First-principles data

Calculations on rhombohedral AuInSe₂ [R3m] (on the lattice of TlInSe2) with r2SCAN (remark: doubtful) yield a ⟨dNN⟩ of 2.620 Å and a mean distance between the gold site and the 6 closest atoms of 3.202 Å.

Calculations on rhombohedral NaAg₂AlF₆ [R-3] with HSE06 yield an effective mass of electrons of 0.53 m_0.

With r²SCAN+rVV10, we obtain for orthorhombic Ta₄CuAu₂ [Cmmm] (on the lattice of Ta4CuNi2) a computed E_gap of 0.0 eV.

Calculations on monoclinic Ta₂NbC₂N [Cm] with PBEsol yield a cell volume per atom of 11 Å3/atom.

With r2SCAN, we obtain for tetragonal CaZr₂Ir₂ [I4/mmm] (+3% biaxial strain in the (001) plane, other dimensions held) a ⟨dNN⟩ of 2.843 Å, a shortest Ca–X distance (X in the first shell) of 3.533 Å and a longest Ca–X distance (X = first-shell neighbor) of 3.603 Å.

With HSEsol, we obtain for cubic Rb₂MgCdF₆ [Fm-3m] (+2.25% biaxial strain in the (001) plane, other dimensions held) a computed Eg (direct) of 6.963 eV.

Calculations on B-type scandium(III) oxide [C2/m] with r2SCAN yield a cell volume per atom of 11 Å3/atom. When Sc2O3 (Ia-3) is measured, the volume is 11.80 Å³/atom (diffraction).

Calculations on monoclinic CdGa₂Te₂Se₂ [C2] with PBEsol yield a cell volume per atom of 28 Å3/atom.

With HSE06, we obtain for orthorhombic In₂Ga₃AlP₆ [Pmm2] a computed Eg (direct) of 2.094 eV.

With HSEsol, we obtain for tetragonal CsLiMnTe₂ [I-4m2] (remark: not the ground state) a K0 of 21 GPa.

With WC, we obtain for rhombohedral VTiCN [R3m] (at 7.5 GPa) a DOS near EF (about ±0.2 eV) of 0.408 states/eV per atom and an average vF of 4.392 10⁵ m/s.

With PET-OMat-S (machine-learned potential), we obtain for orthorhombic Cd₂Zn₃S₄Se [Imm2] a K0 of 59 GPa.